Simulation summary

Crystal, Symmetry, Case, Theory, Result, observed
N6Ti3V2Zn, "Pc, monoclinic", -, r2SCAN, B0 248 GPa, -
Cs2Se3Sn2(110) slab, "P2_13, cubic", -, r2SCAN, surface energy γ 0.12 J/m^2, -
PdSiV(210) slab, "Pnma, orthorhombic", -, r2SCAN, WF 4.72 eV, -
CO2Ti2, "Pnnm, orthorhombic", -, r²SCAN+rVV10, cell volume per atom 10.7 Å3/atom, -
K2O (dipotassium oxide), "I4_1/amd, tetragonal", -, r2SCAN, cell volume per atom 29.3 Å3/atom, K2O (Fm-3m): volume 22.22 Å³/atom (diffraction)
Co3KO12Ru4(301) slab, "Im-3, cubic", -, r2SCAN, surface energy γ 1.52 J/m^2, -
Ni7O8, "Fm-3m, cubic", -, HSE06, cell volume per atom 9.5 Å3/atom, -
Fe3NiY6(010) slab, "Amm2, orthorhombic", -, r2SCAN, WF 2.88 eV, -
CaH6RuSr, "F-43m, cubic", -, HSE06, theoretical band-gap energy 3.78 eV, -
AlCs4CuTe4, "I222, orthorhombic", -, r2SCAN, ρ_calc 4.38 g/cm3; energy relative to competing phases 24 meV per atom; cohesive energy 2.96 eV per atom, -
Ge2MgSe5, "C222_1, orthorhombic", -, r²SCAN+rVV10, ρ_calc 4.67 g/cm3; energy relative to competing phases 49 meV per atom; cohesive energy 3.49 eV per atom; D(EF) 0.04 per eV per atom, -
NbO2F, Cmcm, -, r2SCAN, elastic shear modulus 17 GPa; Young's modulus E 47 GPa, -
Co9Hf6MnSi2, "P-3m1, trigonal", -, r2SCAN, formation energy from the elements -0.43 eV per atom, -
NaPb3PmO5, Pmma, -, r2SCAN, ρ_calc 6.77 g/cm3; energy relative to competing phases 91 meV per atom, -
H2Ni2O, "Cmm2, orthorhombic", -, r²SCAN+rVV10, ρ_calc 5.69 g/cm3; energy relative to competing phases 45 meV per atom; cohesive energy 4.06 eV per atom; D(EF) 0.44 per eV per atom, -
CaCoBH, P4/nmm, -, r2SCAN, ρ_calc 3.69 g/cm3; energy relative to competing phases 25 meV per atom; cohesive energy 4.28 eV per atom; D(EF) 0.20 per eV per atom, -
Ge3InN3, "P2_1/c, monoclinic", -, r2SCAN, formation energy from the elements 0.05 eV per atom, -
ordered AgIn0.5Al0.5O2, "C2/m, monoclinic", -, r2SCAN, theoretical band-gap energy 1.32 eV, -
Mg3Co2, P4132, (210) surface, r2SCAN, surface energy γ 1.09 J/m^2, -
Cu3LaSb2, "P4/nmm, tetragonal", -, r²SCAN+rVV10, cell volume per atom 20.3 Å3/atom, -
Ga3Si4Sr2, "Ibam, orthorhombic", -, r2SCAN, formation energy from the elements -0.30 eV per atom, -
O5Sc2Sn2, "P4bm, tetragonal", -, r²SCAN+rVV10, net magnetic moment μ 0.00 μB per atom, -
Sc3MgSi, P4/nmm, -, r2SCAN, ρ_calc 2.90 g/cm3; energy relative to competing phases 69 meV per atom; cohesive energy 4.07 eV per atom; D(EF) 0.71 per eV per atom, -
CGaGeO6, "Cmce, orthorhombic", -, r²SCAN+rVV10, maximum local moment m_max 0.57 μB; net magnetization 0.00 T; FM stabilisation energy against the most favourable competing order -2 meV per magnetic atom, -